Simulation summary

Within GGA-PBEsol, Co5Mn3 in Pmm2, No. 25 ((001) biaxial strain, ε = +4.5%) (remark: doubtful) is found to have a magnetization M of 0.39 μB per atom.

Within HSE, GaMn6Ge in P4/mmm, No. 123 is found to have a magnetization M of 1.01 μB per atom.

NbCrW4CN5 in Pm was studied in r²SCAN, where its magnetization M equals 0.21 μB per atom.

Li3Ru2Y in P6/mmm, No. 191 was studied in GGA-PBEsol, where its magnetization M equals 0.08 μB per atom.

AgTlCoCl4 in I-4 (spins up-up-down) was studied in GGA-PBEsol, where its magnetization M equals 0.14 μB per atom.

Within HSE12s, inverse Heusler CoFe2Si in F-43m, No. 216 ((001) biaxial strain, ε = +2%) (remark: doubtful: the run may have ended in a false, metastable or unconverged electronic or spin state) is found to have a magnetization M of 1.85 μB per atom. Experiment gives unstrained CoFe2Si (F-43m) a saturation moment per atom of 1.22 μB (polycrystal, 5 K, SQUID magnetometry at 5 T).

Co2FeGe in P4/mmm, No. 123 ((001) biaxial strain, ε = +1.6%) was studied in vdW-DF, where its magnetization M equals 1.33 μB per atom. Experimentally, unstrained Co2FeGe (full-Heusler, Fm-3m) has a saturation moment per atom of 1.385 μB.

Mn3Ge in Pm-3m (spins parallel) was studied in LDA, where its magnetization M equals 1.22 μB per atom. As measured, Mn3Ge (D0_22, I4/mmm) has a saturation moment per atom of 0.23 μB (298 K, composition Mn3.4Ge).

Within PBEsol+SOC, PbSnFe10 in C2/m, No. 12 is found to have a magnetization M of 1.96 μB per atom.

CoIr9Ru2 in P4/mmm, No. 123 (biaxially strained by +1% in the (100) plane, cell otherwise fixed) was studied in optPBE-vdW (remark: doubtful), where its magnetization M equals 0.06 μB per atom.

Within BEEF-vdW, MnAu5 in Pmmn is found to have a magnetization M of 0.72 μB per atom.

VMgI4 in C2/m, No. 12 (two-up, one-down spin sequence) was studied in TPSSh, where its magnetization M equals 0.17 μB per atom.

Ni5Co in Cmmm, No. 65 was studied in r²SCAN, where its magnetization M equals 0.90 μB per atom.

Within GGA-PBEsol, ordered Hf0.5Zr0.5TiMnRu in P-4m2, No. 115 is found to have a magnetization M of 0.08 μB per atom.

Pd3Pt2CoMn2 in Amm2, No. 38 was studied in r²SCAN, where its magnetization M equals 1.43 μB per atom.

MnEr2BaO5 in Immm, No. 71 was studied in GGA-PBEsol, where its magnetization M equals 1.07 μB per atom.

Within HSE, LaFeO3 (lanthanum ferrite) in Imma, No. 74 ((001) biaxial strain, ε = -0.8%) is found to have a magnetization M of 1.00 μB per atom. In the lab, unstrained LaFeO3 (orthorhombic perovskite, Pnma) shows a saturation moment per atom of 0.0088 μB (single crystal, in a saturating field, weak ferromagnetic moment of canted antiferromagnet, bulk).

Ga2Cu4TiSc in P4/mmm, No. 123 was studied in GGA-PBEsol, where its magnetization M equals 0.07 μB per atom.

Within r²SCAN, Ir4FeMg2Ge3 in P-4m2, No. 115 is found to have a magnetization M of 0.35 μB per atom.

Within HSE, AlCr2ScO6 in R3, No. 146 (uniaxially strained by +1.6% along [0001], zero transverse strain) is found to have a magnetization M of 0.60 μB per atom.

Within PBEsol+SOC, Ga2Co2Ce in I4/mmm, No. 139 is found to have a magnetization M of 0.00 μB per atom.

Within GGA-PBEsol, Pt6MnZn5 in Immm, No. 71 (remark: not the ground state) is found to have a magnetization M of 0.35 μB per atom.

Ga2CuPd4Mn in P4/mmm, No. 123 (P = 6 GPa) was studied in LDA+SOC, where its magnetization M equals 0.00 μB per atom.

Within LDA, CrRu3Al2 in Cmmm is found to have a magnetization M of 0.00 μB per atom.